Calculated properties

| Formula | Symmetry | Case | measured | Method | Ionization potential [eV] |
|---|---|---|---|---|---|
| Se₆TiZr₂ | - | nanosheet | - | HSE06 | 5.98 |
| monoclinic F₂I₂O₆Sn | No. 4 | nanosheet, 1L nanosheet | - | r2SCAN+SOC | 7.57 |
| LaO2 | Immm | (100) surface, 11.1 Å film | - | PBEsol | 3.50 |
| monoclinic CdCu₂GeS₃Se (0 1 0) | No. 8 | slab thickness = 3.9 Å | - | HSE06 | 6.44 |
| Hf4S5SeTe2 | Pm | sheet, 1 layer | - | HSE06+D3 | 5.33 |
| Cd2STe | Pmc21 | (010) surface, 15.0 Å film | - | HISS+SOC | 5.86 |
| orthorhombic Ag₂BrCl (0 1 0) | No. 42 | slab thickness = 5.9 Å | - | HSEsol | 6.89 |
| Ge2Bi2Se5 | Cm | (010) surface, 5.7 Å film | - | TM | 4.72 |
| orthorhombic GeSe (0 1 0) | No. 44 | slab thickness = 15.8 Å | GeSe (orthorhombic (GeS-type, Pnma)): ionisation energy 5.47 eV (photoemission) | MS-PBEl | 5.04 |
| tetragonal HfO₆ScTa (1 0 0) | No. 102 | slab thickness = 7.2 Å | - | r2SCAN | 7.94 |
| hexagonal Ca₃STe₂ (101̄0) | No. 194 | slab thickness = 3.7 Å | - | LDA | 3.94 |
| orthorhombic BeSe₃Te₂Zn₄ (1 0 0) | No. 44 | slab thickness = 8.1 Å | - | HSE06 | 5.84 |
| GaAl3As3Sb | P3m1 | (11-20) surface, 10.2 Å film | - | TPSS | 5.07 |
| rhombohedral Sc₂Te₃ (0001) | No. 167 | slab thickness = 6.6 Å | - | LDA | 4.92 |
| CaZrV2O8 | I-4m2 | (100) surface, 7.0 Å film | - | PBEsol | 7.48 |
| rhombohedral Al₃In₂P₃Sb₂ (112̄0) | No. 160 | slab thickness = 4.2 Å | - | HISS | 6.06 |